Simulation summary

cubic perovskite SrSnO₃ was studied in rigid-ion Morse (force field), where its atomic volume equals 13.5 Å^3/atom. Measurements on SrSnO3 (Pnma) find a volume of 13.13 Å³/atom (diffraction).
La₆BiSbO₆ (Cm) was studied in optPBE-vdW (remark: doubtful: it includes the strain energy of another functional's geometry), where its formation energy from the elements equals -3.01 eV/atom.